Simulation summary

crystal	symmetry	system	method	remark	calculated bandgap energy [eV]	measured
monoclinic CdO3Si	No. 8	-	GW (G0W0@PBE)	-	2.23	CdO3Si (P21/c): band gap = 5.1 eV (powder, 10 K, synchrotron UV-VUV luminescence excitation edge)
(010) monoclinic ordered Sn0.5Ge0.5Te surface	No. 8	film thickness 4.3 Å	HSE06@PBE	-	1.00	-
AgO	P21/c	(001) surface, 10.7 Å film	revTPSS	doubtful: the gap is so narrow that the bands may be crossed or inverted	0.04	bulk AgO (monoclinic, P21/c): band gap = 0.7 eV
monoclinic ordered Cs2Te2.5Se0.5	No. 8	-	PBE0@PBE	-	1.65	-
(111) cubic Cl6Cs2Sn surface	No. 225	film thickness 17.3 Å	HSEsol	-	3.96	bulk Cl6Cs2Sn (Fm-3m): optical gap = 4.89 eV (powder, diffuse reflectance)
orthorhombic BrPPd	No. 19	-	LAK	-	0.28	-
BN	Fmm2	sheet, 1 layer	non-SCC DFTB+LJ (tight binding)	-	3.94	BN (hexagonal, trilayer, P63/mmc): band gap = 6.2 eV (few layers, doped, 3 layers, 4.7 K, scanning tunnelling spectroscopy)
(001) cubic GaMn surface	No. 198	film thickness 9.4 Å	GGA-PBEsol	-	0.00	-